Computed values

compound  space group  method  remark  result  lab value
Hg  P63/mmc  r2SCAN  -  volume 28.1 Å³/atom  Hg (P21/c): volume = 45.13 Å³/atom (diffraction)
KBa2CuO3  P4/mmm  PBE  -  density 4.85 g/cm³; energy above competing phases 1 meV/atom; cohesive energy 4.37 eV/atom  -
InAlTe2  I4/mcm  r2SCAN+rVV10  -  energy of formation -0.45 eV/atom  -
Ca2SbCl  I41/amd  HSEsol  -  net moment 0.00 μB/atom  -
high-pressure rhombohedral KClO3  -  r2SCAN  -  net moment 0.00 μB/atom  -
ErTi2Ga4  I4/mmm  PBE  -  volume 17.7 Å³/atom  volume = 17.57 Å³/atom (diffraction)
LiVO2  P3m1  r2SCAN+U  -  theoretical least direct gap 1.58 eV  -
SrPbF6  R-3  r2SCAN+rVV10  -  density 5.04 g/cm³; energy above competing phases 48 meV/atom; cohesive energy 4.22 eV/atom  -
Pt8Sb6Te2Cl3  P-3m1  r2SCAN  -  energy of formation -0.47 eV/atom  -
ZrGeTe  P4/nmm  HSE06  -  theoretical band gap 0.00 eV  band gap = 0 eV (tetragonal ZrSiS-type (PbFCl-type), metallic, no gap)
Sr3Sm2Si3O12  Ia-3d  r2SCAN  4f moments left out  net moment 0.00 μB/atom  -
KInSn2S6  Cm  r2SCAN  -  electronic permittivity by r2SCAN 4.78  -
CuBe2  Fd-3m  PBE  -  net moment 0.00 μB/atom  -
GdAu2Sn  Fm-3m  r2SCAN  -  net moment 0.00 μB/atom  -
defect chalcopyrite ZnIn2Te4  -  r2SCAN  -  electronic permittivity by r2SCAN 8.45  -
Mg5Tl  R32  r2SCAN  -  energy of formation -0.02 eV/atom  -
RbLaF4  I41/amd  r2SCAN  -  density 4.59 g/cm³; cohesive energy 5.33 eV/atom  -
Pb3O2(TeO3)  Cmc21  PBE  -  theoretical least direct gap 2.58 eV  -
MgMnFe2As2  P4mm  r2SCAN  -  theoretical band gap 0.00 eV  -
K2CoPdF6  P21/c  r2SCAN+U  -  energy of formation -2.41 eV/atom  -
Tl3AsS3  R3m  an optimally tuned hybrid with spin-orbit coupling  -  theoretical band gap 1.52 eV  -
NpZrB4  P6/mmm  r2SCAN  -  energy of formation -0.80 eV/atom  -
Sr2NiPoO6  I4/m  r2SCAN+U  -  theoretical least direct gap 0.65 eV  -
Au2PbP2  Cmcm  r2SCAN  -  energy of formation -0.18 eV/atom  -
Y4Mg3Co2  P2/m  r2SCAN  -  energy of formation -0.10 eV/atom  -
ω-Ti (10-11) surface  -  r2SCAN  -  surface energy 2.20 J/m2  Ti (phase not stated): mean surface energy = 1.7 J/m² (high temperature, printed temperature unit doubtful)
Tl2SrO2F4  Ccce  PBE  -  theoretical least direct gap 0.13 eV  -
SrGd2Al2O7  I4/mmm  PBE  -  net moment 0.00 μB/atom  -
CsPbTaO4  Cm  r2SCAN  -  electronic permittivity by r2SCAN 4.24  -
TaVW2  Fm-3m  r2SCAN  -  volume 15.7 Å³/atom  -
Cs2Rb2IrO4  C2/m  r2SCAN  -  density 5.57 g/cm³; energy above competing phases -1 meV/atom; cohesive energy 3.71 eV/atom  -
K2Te5  Cmce  r2SCAN+rVV10  -  shear modulus 7 GPa; Young's modulus 19 GPa  -